Computed values

TiMoS4 in P-6m2, -1.5% uniaxial strain along [1-100], other dimensions held; rSCAN (remark: doubtful); density of electronic states g(E) within roughly 0.2 eV on either side of the Fermi level 0.128 states/eV per atom
RhMn in Pm-3m; PBEsol; density of electronic states g(E) within roughly 0.2 eV on either side of the Fermi level 0.803 states/eV per atom; spin polarisation in the vicinity of the Fermi level 76.98 %; Voigt–Reuss–Hill shear modulus 95.29 GPa; Young's modulus E in the Hill approximation 247.8 GPa; C11 293.2 GPa; C12 163.8 GPa
TiZrS2Se2 in P-3m1; MS2 (remark: doubtful); density of electronic states g(E) within roughly 0.2 eV on either side of the Fermi level 0.171 states/eV per atom
Mn2ZnAl in P4/mmm, +1.5% [110]/[001] shear strain; LDA; density of electronic states g(E) within roughly 0.2 eV on either side of the Fermi level 0.745 states/eV per atom; average band velocity magnitude at E_F 3.520 10⁵ m/s; spin polarisation in the vicinity of the Fermi level -36.17 %; largest single-site spin moment (m_max) 2.343 μB
TiTa2Si6 in C222; LDA; density of electronic states g(E) within roughly 0.2 eV on either side of the Fermi level 0.233 states/eV per atom
NiAs-type CoS in P63/mmc, on the lattice of CrS; revTPSS; density of electronic states g(E) within roughly 0.2 eV on either side of the Fermi level 0.736 states/eV per atom; average band velocity magnitude at E_F 2.848 10⁵ m/s
AuCuSn2 in Pnnm, +1% strain applied along the [010] axis; r2SCAN; density of electronic states g(E) within roughly 0.2 eV on either side of the Fermi level 0.314 states/eV per atom
CaTi2Pb2 in P4/nmm, 8 GPa; r2SCAN; density of electronic states g(E) within roughly 0.2 eV on either side of the Fermi level 1.194 states/eV per atom
Hf2ZrN2 in R-3m, +1.2% (10-10) biaxial strain; PBEsol; density of electronic states g(E) within roughly 0.2 eV on either side of the Fermi level 0.391 states/eV per atom
AgBiO3 in R-3, +3.6% uniaxial strain along [0001]; r2SCAN; density of electronic states g(E) within roughly 0.2 eV on either side of the Fermi level 0.561 states/eV per atom; total energy per atom referenced to zero strain 2.934 meV atom⁻¹; uniaxial stress (tension positive) 1.894 GPa
NaCu2 in Fd-3m, in the unit cell of NaAg2; LDA; density of electronic states g(E) within roughly 0.2 eV on either side of the Fermi level 0.326 states/eV per atom; Voigt–Reuss–Hill shear modulus 17.85 GPa; Young's modulus E in the Hill approximation 35.58 GPa; C11 35.41 GPa; C12 -0.03 GPa; C44 17.94 GPa
AgCuCoSn in F-43m; r2SCAN; density of electronic states g(E) within roughly 0.2 eV on either side of the Fermi level 0.290 states/eV per atom; average band velocity magnitude at E_F 7.904 10⁵ m/s; spin polarisation in the vicinity of the Fermi level -13.72 %; largest single-site spin moment (m_max) 1.651 μB
FeMnCdPb in P4mm, 3 GPa; PBEsol; density of electronic states g(E) within roughly 0.2 eV on either side of the Fermi level 0.871 states/eV per atom; average band velocity magnitude at E_F 2.705 10⁵ m/s; spin polarisation in the vicinity of the Fermi level -58.97 %; largest single-site spin moment (m_max) 3.424 μB
ZrW2Mo in P2/m, 10 GPa; LDA; density of electronic states g(E) within roughly 0.2 eV on either side of the Fermi level 0.712 states/eV per atom; average band velocity magnitude at E_F 5.396 10⁵ m/s
Ni2STe in R3m, -3.6% (0001) biaxial strain; PBEsol; density of electronic states g(E) within roughly 0.2 eV on either side of the Fermi level 0.549 states/eV per atom; average band velocity magnitude at E_F 5.613 10⁵ m/s
HfTa2NbN4 in P-6m2, +1.2% biaxial strain in the (0001) plane; PBEsol; density of electronic states g(E) within roughly 0.2 eV on either side of the Fermi level 0.210 states/eV per atom; total energy per atom referenced to zero strain 6.787 meV atom⁻¹; average in-plane stress (σ_xx + σ_yy)/2 (tensile > 0) 8.482 GPa
Pd3AlPb2Br2 in Imm2, in the unit cell of Pd3AlPb2I2; LDA (remark: doubtful: the k-mesh, or the interpolation on it, may be too coarse); density of electronic states g(E) within roughly 0.2 eV on either side of the Fermi level 0.330 states/eV per atom
SbNbAs2Br2 in P-6m2, in the unit cell of SbNbAs2Cl2; PBE+D3(BJ); density of electronic states g(E) within roughly 0.2 eV on either side of the Fermi level 0.533 states/eV per atom
FeNiSi4 in P4/mmm; LAK; density of electronic states g(E) within roughly 0.2 eV on either side of the Fermi level 0.371 states/eV per atom
rocksalt tin antimonide, -2% strain applied along the [111] axis; LDA (remark: doubtful: the k-mesh, or the interpolation on it, may be too coarse); density of electronic states g(E) within roughly 0.2 eV on either side of the Fermi level 0.437 states/eV per atom; average band velocity magnitude at E_F 13.63 10⁵ m/s
FeCoNi2 in Fm-3m; PBE; density of electronic states g(E) within roughly 0.2 eV on either side of the Fermi level 1.838 states/eV per atom; average band velocity magnitude at E_F 1.928 10⁵ m/s; spin polarisation in the vicinity of the Fermi level -82.73 %; largest single-site spin moment (m_max) 2.824 μB
WOS in Cmmm, +2% strain applied along the [100] axis; optB86b-vdW; density of electronic states g(E) within roughly 0.2 eV on either side of the Fermi level 0.340 states/eV per atom; total energy per atom referenced to zero strain 6.810 meV atom⁻¹; uniaxial stress (tension positive) 7.924 GPa
niobium mononitride in P6_3mc; revPBE; density of electronic states g(E) within roughly 0.2 eV on either side of the Fermi level 0.300 states/eV per atom; average band velocity magnitude at E_F 3.148 10⁵ m/s
hcp nickel in P6_3/mmc; PW91; density of electronic states g(E) within roughly 0.2 eV on either side of the Fermi level 2.042 states/eV per atom; average band velocity magnitude at E_F 2.105 10⁵ m/s; spin polarisation in the vicinity of the Fermi level -83.40 %; largest single-site spin moment (m_max) 0.667 μB [lab value: Ni (Fm-3m): ordered moment 0.62 μB (for Ni, neutron scattering)]
HfN in P63mc; PBE; density of electronic states g(E) within roughly 0.2 eV on either side of the Fermi level 0.711 states/eV per atom; average band velocity magnitude at E_F 3.876 10⁵ m/s; energy difference ΔE vs. the rock salt (B1) structure 455.0 meV atom⁻¹
CuFeSeTe in Pmm2; PBEsol; density of electronic states g(E) within roughly 0.2 eV on either side of the Fermi level 0.839 states/eV per atom; average band velocity magnitude at E_F 2.476 10⁵ m/s; spin polarisation in the vicinity of the Fermi level -29.48 %; largest single-site spin moment (m_max) 2.642 μB
fcc aluminum; r2SCAN; density of electronic states g(E) within roughly 0.2 eV on either side of the Fermi level 0.360 states/eV per atom
chromium mononitride in I4/mmm; r²SCAN+rVV10; density of electronic states g(E) within roughly 0.2 eV on either side of the Fermi level 0.600 states/eV per atom; average band velocity magnitude at E_F 3.292 10⁵ m/s
TiNiGe2Si2 in C2; PBE; density of electronic states g(E) within roughly 0.2 eV on either side of the Fermi level 0.530 states/eV per atom
chromium metal in Im-3m; PBE; density of electronic states g(E) within roughly 0.2 eV on either side of the Fermi level 0.676 states/eV per atom; average band velocity magnitude at E_F 5.439 10⁵ m/s; Drude plasma energy ħω_p averaged over directions 7.330 eV; ρ_0λ averaged over transport directions 5.744 10⁻¹⁶ Ω m²
fluorite-type PtSn2; r2SCAN; density of electronic states g(E) within roughly 0.2 eV on either side of the Fermi level 0.317 states/eV per atom; average band velocity magnitude at E_F 9.339 10⁵ m/s
Co2ZrSnH6 in Amm2, +0.8% (001) biaxial strain; PBEsol; density of electronic states g(E) within roughly 0.2 eV on either side of the Fermi level 0.488 states/eV per atom; spin polarisation in the vicinity of the Fermi level -6.54 %; largest single-site spin moment (m_max) 0.318 μB; total energy per atom referenced to zero strain 0.697 meV atom⁻¹; average in-plane stress (σ_xx + σ_yy)/2 (tensile > 0) 1.858 GPa